DFT results

HSE06 gives ZnAl2GeO6 (R3) a volume per atom of 9.1 Å3/atom.

HSE06 predicts that CdIr5 (P4/mmm) has a volume per atom of 14.8 Å3/atom.

PET-OMat-S (machine-learned potential) predicts that Cu2LuYTe4 (P2/m) has a B0 of 40 GPa.

PET-MAD-S 1.6 (machine-learned potential) gives Al3As2Sb (P3m1) (+2% biaxial strain in the (0001) plane, other dimensions held) an elastic strain energy of 8.929 meV atom⁻¹ and an average of the two in-plane principal stresses (tension taken as positive) of 2.746 GPa.

TM predicts that Cu3Ca2Sb (R-3m) has a volume per atom of 18.6 Å3/atom.

LDA gives In3AlS4 (Pm-3m) an enthalpy of formation of -0.57 eV per atom.

HSE06+D3(BJ) predicts that Ga3AlO4F4 (P3m1) has a me* of 0.36 mₑ.

HISS gives BP (Fm-3m) a volume per atom of 9.8 Å3/atom. Experiment gives BP (F-43m) a volume of 11.77 Å³/atom (diffraction).

SevenNet-l3i5+D3(BJ) (machine-learned potential) predicts that Rb3Li2I5 (Immm) has a volume per atom of 37.1 Å3/atom.

r²SCAN+rVV10 predicts that MnCuZn6 (P4/mmm) has a net magnetic moment μ of 0.42 μ_B/atom.

r²SCAN predicts that In2Cu2MgS5 (Cm) (+1.5% isotropic strain within the (010) plane) has a theoretical electronic band gap of 0.31 eV.

PBEsol gives ZnPd5As (P4/mmm) a volume per atom of 15.0 Å3/atom.